DFT results

Ga2O3 [Cc] / HSE06 / computed smallest valence-to-conduction band separation at the same k-point 3.92 eV; vs measured: Ga2O3 (β, C2/m): smallest direct gap 4.9 eV (ARPES)
rhombohedral LaSiTe3 [R-3, No. 148] / r²SCAN+rVV10 / ΔE_f -0.92 eV per atom
cubic Ti2MoIr [Fm-3m, No. 225] / r²SCAN / computed band gap 0.00 eV
tetragonal NaReO4 (112) [I4_1/a, No. 88] / r²SCAN / surface formation energy 0.23 J m⁻²
triclinic Mn5Fe4O12 [P-1, No. 2] / r²SCAN+U / modulus of rigidity 59 GPa / Young's modulus 157 GPa
RbKSiO3 [Ama2], (012) surface / r²SCAN / surface formation energy 0.45 J m⁻²
orthorhombic InGaSeS2 [Cmc2_1, No. 36] / r²SCAN+rVV10 / bulk modulus B 38 GPa
Ruddlesden-Popper Sr2TiO4 / r²SCAN+rVV10 / cell volume per atom 13.5 Å3/atom; vs measured: volume 13.58 Å³/atom (diffraction)
tetragonal ordered BeTe0.5Se0.5 [I-42d, No. 122] / diffusion Monte Carlo on cohesion (with LDA's fixed nodes) / diffusion Monte Carlo cohesive energy 3.67 eV per atom
cubic PbPo (311) [Fm-3m, No. 225] / r²SCAN+rVV10 / surface formation energy 0.44 J m⁻²
monoclinic CaInF5 [C2/c, No. 15] / G₀W₀@r²SCAN (with r²SCAN's spin-orbit coupling added) / computed direct QP gap (G₀W₀+SOC) 8.71 eV / computed G0W0+SOC direct–fundamental gap difference 0.00 eV
tetragonal Ca2SbH [P4/nmm, No. 129] / diffusion Monte Carlo on cohesion (with LDA's fixed nodes) / diffusion Monte Carlo cohesive energy 3.17 eV per atom
tetragonal Cs2CuMnCl6 [I4/mmm, No. 139] / r²SCAN / modulus of rigidity 17 GPa / Young's modulus 41 GPa
Ti2NbB4 [Imm2] / r²SCAN / bulk modulus B 251 GPa
MgBe2Te3 [Cc] / AFQMC on cohesion (with the RPA's size correction) / cohesive energy from auxiliary-field quantum Monte Carlo 3.298 eV per atom / ratio of the correlation contribution to the total cohesive energy 34 %
Ni2MnTe3 [P21/m] / r²SCAN / modulus of rigidity 12 GPa / Young's modulus 30 GPa
rucklidgeite (PbBi2Te4) / vdW-DF-cx / cell volume per atom 33.7 Å3/atom
monoclinic Y4Ga2O9 [P2_1/c, No. 14] / HSE06 / computed smallest valence-to-conduction band separation at the same k-point 5.33 eV
Cu2Al2TeS3 [C2] / r²SCAN / cell volume per atom 20.4 Å3/atom
orthorhombic LiFeGeO4 [Imma, No. 74] / r²SCAN+U / modulus of rigidity 81 GPa / Young's modulus 204 GPa
rhombohedral Li3TbTe3 [R-3, No. 148] / HSE06 (remark: 4f levels left out) / computed band gap 2.47 eV
monoclinic LaIn3S6 [P2_1/m, No. 11] / r²SCAN+rVV10 / density 5.03 g/cm³ / decomposition energy (negative if stable) 18 meV atom⁻¹ / atomization energy per atom 4.25 eV per atom; vs measured: LaIn3S6 (orthorhombic, Pbam): density 4.1 g/cm³ (directly measured density)
tetragonal Ti2Cu [I4/mmm, No. 139] / r²SCAN / net magnetic moment μ 0.00 μB per atom
CdBeS2 [Pna21] / r²SCAN+rVV10 / cell volume per atom 18.9 Å3/atom
ScAsO3 [R3m] / HSE06 / computed smallest valence-to-conduction band separation at the same k-point 5.79 eV
low-temperature Co3Sn2 / r²SCAN / maximum on-site magnetic moment 1.63 Bohr magnetons / magnetization 0.64 T / spin polarization ratio at the Fermi energy (absolute value) 52 % / energy of the lowest non-ferromagnetic order relative to the ferromagnetic state 4 meV per magnetic atom
hexagonal NbMnSi [P-62m, No. 189] / revTPSS / ΔE_f -0.68 eV per atom
Pr3Co3Ga [Cmcm] / r²SCAN / density 7.44 g/cm³ / decomposition energy (negative if stable) 79 meV atom⁻¹ / total density of states (TDOS) at E_F 0.66 per eV per atom
monoclinic Ti4NbTe8 [C2/m, No. 12] / PBEsol+DMFT at 600 K with a fixed double counting, paramagnetic / energy gap from paramagnetic DMFT 0.0 eV / DMFT mass enhancement 1.46 / linear specific-heat coefficient γ (DMFT, per f.u.) 46.2 mJ/(mol K²) / maximum root-mean-square z component of the instantaneous local moment in DMFT 1.88 Bohr magnetons / largest long-time local moment (z component, paramagnetic DMFT) 0.73 Bohr magnetons
orthorhombic LiLa4CuO8 (110) [Cmmm, No. 65] / r²SCAN / VBM depth below vacuum 3.52 eV
orthorhombic Co6Al5Si [Cmmm, No. 65] / r²SCAN / modulus of rigidity 129 GPa / Young's modulus 317 GPa
bilayer manganite Sr2NdMn2O7 / r²SCAN (remark: 4f levels left out) / computed band gap 0.00 eV